Computed values

Crystal & Space group & Case & lab value & Theory & Remark & Result \\
\hline
rutile O2V & - & -1.5% [110] uniaxial strain & unstrained O2V (P42/mnm): volume = 9.77 Å³/atom (diffraction) & GGA-PBEsol & - & volume per atom 9.5 Å³/atom \\
AlN & #225 & -1% [110] uniaxial strain & - & SCAN+rVV10 & doubtful & me* 0.40 m_e \\